DFT results

Task: estimate the HSE06 result for a neutral Si interstitial in Si5C3 (P-43m) (32-atom cell).
Answer: calculated largest Eg near the Fermi energy 0.312 eV and calculated E_gap (HOMO-LUMO) 0.312 eV

Task: estimate the r2SCAN+D3(BJ)-ATM result for Al2SbAs (P-4m2, No. 115).
Answer: calculated largest Eg near the Fermi energy 1.063 eV and calculated E_gap (HOMO-LUMO) 1.063 eV

Task: estimate the PW91 result for the point defect Ga_Ge in hafnium germanate (Cmmm, No. 65) (sublattice concentration 1/4).
Answer: calculated largest Eg near the Fermi energy 2.005 eV and calculated E_gap (HOMO-LUMO) 0.000 eV

Task: estimate the r2SCAN result for the point defect O_i^0 in BST 50/50 (Cm, No. 8) (30 atoms per supercell).
Answer: calculated largest Eg near the Fermi energy 2.418 eV and calculated E_gap (HOMO-LUMO) 2.418 eV
In experiments on BaSrTi2O6 (alloy, Pm-3m), the band gap is 3.46 eV (film, optical absorption edge).

Task: estimate the PBEsol result for Ga6P5As (P3m1, No. 156).
Answer: calculated largest Eg near the Fermi energy 1.258 eV and calculated E_gap (HOMO-LUMO) 1.258 eV

Q: What does PBEsol give for lanthanum dititanate pyrochlore?
A: The calculated largest Eg near the Fermi energy is 2.896 eV and the calculated E_gap (HOMO-LUMO) is 2.896 eV.
When La2Ti2O7 (P21) is measured, the optical gap is 4.0 eV.

Task: estimate the HSE06@PBE result for InGa5N6 (R3, No. 146).
Answer: calculated largest Eg near the Fermi energy 2.616 eV and calculated E_gap (HOMO-LUMO) 2.616 eV

Task: estimate the HSE06@PBE result for HfSnO4 (Cmmm, No. 65).
Answer: calculated largest Eg near the Fermi energy 4.170 eV and calculated E_gap (HOMO-LUMO) 4.170 eV

Q: What does PBEsol give for the point defect Al_Be in anti-bixbyite triberyllium diphosphide (sublattice concentration 1/24)?
A: The calculated largest Eg near the Fermi energy is 0.665 eV and the calculated E_gap (HOMO-LUMO) is 0.000 eV.

Task: estimate the r2SCAN+D3(BJ) result for the point defect V_S^0 (site 4 of 4) in Mo3WS8 (Imm2, No. 44) (24 atoms per supercell).
Answer: calculated largest Eg near the Fermi energy 0.445 eV and calculated E_gap (HOMO-LUMO) 0.445 eV

Task: estimate the PBE result for the point defect Al_Zn in BCT-zinc monoxide (sublattice concentration 1/16).
Answer: calculated largest Eg near the Fermi energy 1.085 eV and calculated E_gap (HOMO-LUMO) 0.000 eV
In the lab, undoped ZnO (wurtzite, P63mc) shows a band gap of 3.37 eV (bulk).

Task: estimate the HSE06 result for the point defect In_Pb in tetragonal lead(II) titanate (P4mm, No. 99) (25% In doping) (remark: doubtful).
Answer: calculated largest Eg near the Fermi energy 1.136 eV

Q: What does HSE06@PBE give for the point defect O_i^0 in Al3InN4 (Pm-3m, No. 221) (32 atoms per supercell)?
A: The calculated largest Eg near the Fermi energy is 3.671 eV and the calculated E_gap (HOMO-LUMO) is 3.671 eV.

Q: What does PBEsol+D3(BJ) give for the point defect Cd_Li in LiAgIn2Te4 (I-4, No. 82) (sublattice concentration 1/4)?
A: The calculated largest Eg near the Fermi energy is 0.584 eV and the calculated E_gap (HOMO-LUMO) is 0.000 eV.

Task: estimate the HSE06@PBE result for NaSbSeTe (Pmn21, No. 31) (remark: doubtful: the k-points may have missed a band edge, or a crossing of bands).
Answer: calculated largest Eg near the Fermi energy 0.363 eV and calculated E_gap (HOMO-LUMO) 0.363 eV

Q: What does HSE06@PBE give for In2GaAlO6 (P-6m2, No. 187)?
A: The calculated largest Eg near the Fermi energy is 3.169 eV and the calculated E_gap (HOMO-LUMO) is 3.169 eV.

Task: estimate the r2SCAN result for Li substituting for Na in Na2PtH6 (Fm-3m) (1 in 8).
Answer: calculated largest Eg near the Fermi energy 3.862 eV and calculated E_gap (HOMO-LUMO) 3.862 eV

Q: What does PBEsol give for the point defect In_Ga (site 2 of 2) in GaAlAs2 (P1, No. 1) (sublattice concentration 1/8)?
A: The calculated largest Eg near the Fermi energy is 1.032 eV and the calculated E_gap (HOMO-LUMO) is 1.032 eV.

Task: estimate the r2SCAN+rVV10 result for ScBi2FeO6 (R3, No. 146) (remark: not the ground state).
Answer: calculated largest Eg near the Fermi energy 1.938 eV and calculated E_gap (HOMO-LUMO) 1.938 eV

Q: What does PBE+D3(BJ) give for the point defect V_S^0 (site 1 of 4) in Hf3TiS8 (P2/m, No. 10) (24 atoms per supercell) (remark: doubtful: the moment doesn't fit the electron count, so bands are partly filled on this k-mesh)?
A: The calculated largest Eg near the Fermi energy is 0.515 eV and the calculated E_gap (HOMO-LUMO) is 0.000 eV.

Task: estimate the AM05 result for the point defect Ge_Al (site 2 of 2) in InGaAl2N4 (Pm, No. 6) (25% Ge doping).
Answer: calculated largest Eg near the Fermi energy 1.373 eV and calculated E_gap (HOMO-LUMO) 0.000 eV

Q: What does HSEsol give for trihafnium tetranitride (I41/amd, No. 141)?
A: The calculated largest Eg near the Fermi energy is 1.809 eV and the calculated E_gap (HOMO-LUMO) is 1.809 eV.
Experimentally, Hf3N4 (I-43d) has a band gap of 1.8 eV (at an unstated temperature, by x-ray absorption and emission).

Task: estimate the r2SCAN result for the point defect Si_Sn^0 in Sn2GeSiO8 (C2, No. 5) (24 atoms per supercell).
Answer: calculated largest Eg near the Fermi energy 3.600 eV and calculated E_gap (HOMO-LUMO) 3.600 eV

Task: estimate the PBEsol result for the point defect Ge_Al (3-fold site) in Al2CS (R3m, No. 160) (12.5% Ge doping).
Answer: calculated largest Eg near the Fermi energy 0.476 eV and calculated E_gap (HOMO-LUMO) 0.000 eV